We ran HSE06, of the electrons alone, at long wavelengths on Ti3GeO8 [C222] and found that its n_max − n_min is 0.010 and its refractive index (RI) is 2.196.

When NaHgCl3 [Pnma, #62] is calculated with r2SCAN+rVV10, the net magnetization is 0.0 μB per atom.

When AcHg2 [P6/mmm, #191] is calculated with r²SCAN, the bulk modulus is 55 GPa.

We ran the Bethe-Salpeter equation for an X-ray absorption spectrum (on r2SCAN's bands) on Ti3Sn7O20 [Cmmm, #65] (remark: at one of O's 6 sites) and found that its BSE absorption cross-section at the first O K-edge peak is 0.74 Mb.

When Mg2SnSe4 [Pnma] is calculated with HSE06, the net magnetization is 0.0 μB per atom.

We ran derived from AMSET without the carriers' screening of phonons (r2SCAN's bands fitted to HSE06's, with spin-orbit coupling), and from the phonons' Boltzmann equation (r2SCAN+rVV10) on anorpiment (As2S3) and found that its figure of merit zT at 600 K and optimal hole doping, with κ_l scaled from its 300 K value is 0.361.

When Rb2Zn5As4 [Cmcm, #63] is calculated with r²SCAN, the atomic volume is 22 Å^3/atom. Experiment gives it a volume of 22.12 Å³/atom (173 K, diffraction).

We ran isotropic Eliashberg theory in r2SCAN on Ti3C2N [P-3m1, #164] (spin-orbit: if heavy) and found that its r2SCAN superconducting transition temperature from isotropic Eliashberg theory including any spin-orbit correction is 0.0 K.

We ran Boltzmann equation in the hybrid HSE06, with Sr's mass set to 226 on Sr2Cu3O5 [Cmmm, #65] (temperature: 300, mass of: Sr, mass: 226.0) (remark: without scattering by spins) and found that its average lattice thermal conductivity at 300 K from the Boltzmann transport equation (HSE06, mass of one element changed) is 5.45 W/mK, its maximum directional κ_lat at T = 300 K from the phonon BTE with HSE06 force constants and an artificial mass for one element is 7.49 W/mK, its lattice thermal conductivity along the least conductive direction at 300 K (BTE, HSE06, atomic mass of one element changed) is 3.89 W/mK, its κ_L,max/κ_L,min at 300 K (HSE06 phonon BTE, mass of one element altered) is 1.93, its average κ_L without isotope scattering at 300 K (HSE06 BTE, one element's mass modified) is 5.48 W/mK and its lattice thermal conductivity along the a axis at 300 K from the Boltzmann transport equation using HSE06, with the mass of one element altered is 7.49 W/mK.

We ran r²SCAN on Hf5Al3N(0001) surface [P63/mcm, #193] and found that its specific surface energy is 2.1 J/m2.

We ran r2SCAN+rVV10 on Pd3Te2 [Cmcm, #63] and found that its atomic volume is 20 Å^3/atom.

When CsAlF4 [P-62m] is calculated with HSE06, the theoretical E_g^dir is 9.38 eV.

When wurtzite-stannite Cu2ZnGeS4 [Pmn21] is calculated with derived from AMSET without the carriers' screening of phonons (r2SCAN's bands fitted to HSE06's, with spin-orbit coupling), and from the phonons' Boltzmann equation (r2SCAN), the peak n-type ZT at 600 K with the lattice thermal conductivity scaled from 300 K is 0.085.

We ran r2SCAN+rVV10 on Ag2HgSnSe2S2 [C2, #5] and found that its theoretical bandgap energy is 0.2 eV.

When Pr2Rh2Cu [C2/c, #15] is calculated with r²SCAN (remark: 4f moments left out), the net magnetization is 0.0 μB per atom.

We ran r2SCAN+rVV10 on GeAs3Se6(10-14) surface [R3, #146] (remark: perhaps lowered by a distortion) and found that its specific surface energy is 0.3 J/m2.